How well do first-principles methods describe HfTe6Cl6 (Pbcm)?

Volume
- measured: 30.30 Å³/atom (diffraction)
- calculated, r2SCAN+rVV10: 30.26 Å³/atom